DFT results

At the GGA-PBEsol level, a sheet of Ta3VSe8 shows a work function Φ of 4.8 eV. According to MACE-MPA-0 (machine-learned potential), a freestanding sheet of SbGaSe2Te (strained +1% along both in-plane axes) has a total energy per atom referenced to zero strain of 1.311 meV per atom and an average in-plane stress (tensile positive) of 0.745 N/m. At the GGA-PBEsol level, BaTiO3 [Amm2] (+1.5% biaxial strain parallel to (010), zero out-of-plane strain) (remark: without LO-TO splitting) shows a top zone-centre optical mode of 529 cm^-1. As measured, unstrained BaTiO3 (Amm2) has a highest zone-centre phonon of 532 cm⁻¹ (Raman scattering). At the GGA-PBEsol level, IrCoNi2Si4 [Pm] (-1.2% isotropic strain within the (001) plane) shows an electronic DOS in a window of about ±0.2 eV centered on the Fermi energy of 0.344 states/eV per atom, a total energy per atom referenced to zero strain of 3.795 meV per atom and an average in-plane stress (tensile positive) of -4.026 GPa. At the GGA-PBE level, Li2Ge2O5 [Ccc2] (remark: doubtful) shows a harmonic mean of the directional hole effective masses of 3.211 m₀. According to PBE+U, RbLi2CrO3 [Cmcm] has a largest local spin magnetic moment μ_spin of 3.040 μ_B. At the GGA-PBEsol level, InAlPSb [Pmm2] (+0.75% uniaxial strain along [100]) shows a total energy per atom referenced to zero strain of 0.392 meV per atom and a uniaxial stress σ (positive in tension) of 0.618 GPa. At the revPBE level, ordered SnSe0.5Te0.5 [R-3m] (in the Pb2SeTe lattice) (remark: doubtful: the gap is so narrow that the bands may be crossed or inverted) shows a calculated lowest direct bandgap of 0.062 eV. According to HSE06@PBE, MgAl2ZrO6 [R32] (external pressure of 4.5 GPa) has a calculated lowest direct bandgap of 5.672 eV. At the PET-MAD-S 1.6 (machine-learned potential) level, Sn2GePb [P-4m2] shows a B0 of 43 GPa. At the LAK level, a freestanding sheet of ordered W0.5Mo0.5S2 shows a calculated lowest direct bandgap of 1.990 eV. At the vdW-DF-C09 level, Co7Cu [C2/m] ([001] axis strained uniaxially by -1%) shows an electronic DOS in a window of about ±0.2 eV centered on the Fermi energy of 1.119 states/eV per atom, a degree of spin polarisation around EF of -71.24 % and a largest local spin magnetic moment μ_spin of 1.593 μ_B.